* wurtzite boron nitride: GW (G₀W₀@LDA) calculated smallest direct gap 10.37 eV; vs experiment: BN (hexagonal (h-BN), P63/mmc): smallest direct gap 6.4 eV (film, 300 K, photocurrent spectroscopy)
* Ti2N2O [Cmc21]: r2SCAN calculated smallest direct gap 2.531 eV
* low quartz (silicon(IV) oxide): PBE0 calculated smallest direct gap 8.636 eV; vs experiment: SiO2 (P42/mnm): optical gap 8.75 eV (single crystal, 290 K, optical absorption threshold)
* GeBiSbSe4 [I-4m2]: optB88-vdW (remark: doubtful: the gap is so narrow that the bands may be crossed or inverted) calculated smallest direct gap 0.058 eV
* ordered Si2.5Ge0.5N4 [Pm]: LAK calculated smallest direct gap 5.176 eV
* K2NiF4-type calcium orthosilicate: r2SCAN calculated smallest direct gap 5.689 eV
* geikielite (magnesium titanium trioxide) [R-3]: PBE0 calculated smallest direct gap 5.967 eV; vs experiment: band gap 3.7 eV (298 K)
* ZrS2 (zirconium disulphide) [Fm-3m]: r2SCAN (remark: doubtful: the gap is so narrow that the bands may be crossed or inverted) calculated smallest direct gap 0.143 eV
* ordered PbS0.25Se0.75 [Pm], at p = 2 GPa: LDA (remark: doubtful: the gap is so narrow that the bands may be crossed or inverted) calculated smallest direct gap 0.045 eV
* zinc-blende cadmium(II) sulfide [F-43m], +0.75% (111) biaxial strain: PBEsol0 calculated smallest direct gap 2.623 eV; vs experiment: unstrained CdS (sphalerite, F-43m): band gap 2.42 eV (298 K)
* zinc-blende gallium monoarsenide [F-43m], -2.4% (001) biaxial strain, out-of-plane dimension fixed: GLLB-SC calculated smallest direct gap 0.967 eV; vs experiment: unstrained GaAs (cubic, F-43m): band gap 1.4 eV (298 K)
* SbSBr (antimony sulfide bromide) [Pnma], +1% (010) biaxial strain: PBE+D3 calculated smallest direct gap 1.772 eV; vs experiment: unstrained SbSBr (SbSI type, Pnma): band gap 2.22 eV